First-principles data

crystal, space group, system, method, magnetic moment [μB per atom], measured
Cu2Sb-type manganese aluminum germanide, -, uniaxial strain ε = +1% along [100], optB88-vdW, 0.58, "unstrained MnAlGe (Cu2Sb type, P4/nmm): saturation moment per atom = 0.567 μB"
Mn4N, Pm-3m, -, MS1, 1.99, "saturation moment per atom = 0.228 μB (powder, 77 K, Faraday balance)"
DyCuOSe, P4/nmm, -0.75% equibiaxial strain in (100), mBEEF, 1.24, -
BaNiTe2O8, R-3, -, MS0, 0.17, -